How well do first-principles methods describe Zn3P2S8 (P-4n2)?

Lattice constant a
- lab: 7.823 Å (diffraction)
- calculated, vdW-DF-cx: 7.712 Å
- calculated, vdW-DF2: 8.02 Å
- calculated, DFT-LDA: 7.583 Å
- calculated, OFR2: 7.741 Å
- calculated, r2SCAN meta-GGA: 7.83 Å
- calculated, PBE0: 7.891 Å
- calculated, HSEsol: 7.772 Å
- calculated, optB86b-vdW: 7.749 Å
- calculated, DFT (PBE): 7.908 Å
- calculated, MS2: 7.841 Å
- calculated, r²SCAN+D3: 7.742 Å
- calculated, DFT (PBEsol): 7.727 Å
- calculated, HSE06 hybrid DFT: 7.901 Å
- calculated, B3LYP: 8.035 Å

Volume
- lab: 21.31 Å³/atom (diffraction)
- calculated, PBE0: 21.83 Å³/atom
- calculated, MS2: 21.37 Å³/atom
- calculated, r2SCAN meta-GGA: 21.47 Å³/atom
- calculated, HSE06+D3: 20.54 Å³/atom
- calculated, DFT (PBEsol): 20.74 Å³/atom
- calculated, BLYP: 23.8 Å³/atom
- calculated, HSE06 hybrid DFT: 21.91 Å³/atom
- calculated, optB88-vdW: 21.51 Å³/atom
- calculated, HSEsol: 20.94 Å³/atom
- calculated, DFT (PBE): 22.13 Å³/atom
- calculated, AM05: 21.25 Å³/atom
- calculated, r²SCANh: 21.46 Å³/atom
- calculated, DFT-LDA: 19.89 Å³/atom
- calculated, rev-vdW-DF2: 21.19 Å³/atom

Band gap
- lab: 3.12 eV (optical)
- calculated, r²SCAN0: 4.47 eV
- calculated, PBE0: 4.29 eV
- calculated, r²SCAN+D4: 2.68 eV
- calculated, DFT (PBE): 2.39 eV
- calculated, r2SCAN meta-GGA: 2.72 eV
- calculated, an optimally tuned hybrid with spin-orbit coupling, on the r²SCAN structure: 4.13 eV
- calculated, DFT (PBEsol): 2.20 eV
- calculated, r²SCAN-L: 2.51 eV
- calculated, an optimally tuned hybrid with spin-orbit coupling: 4.13 eV
- calculated, DFT-LDA: 2.09 eV
- calculated, GW (G₀W₀@r²SCAN): 4.12 eV
- calculated, HSE06 hybrid DFT: 3.46 eV
- calculated, optB88-vdW: 2.27 eV
- calculated, rVV10: 2.21 eV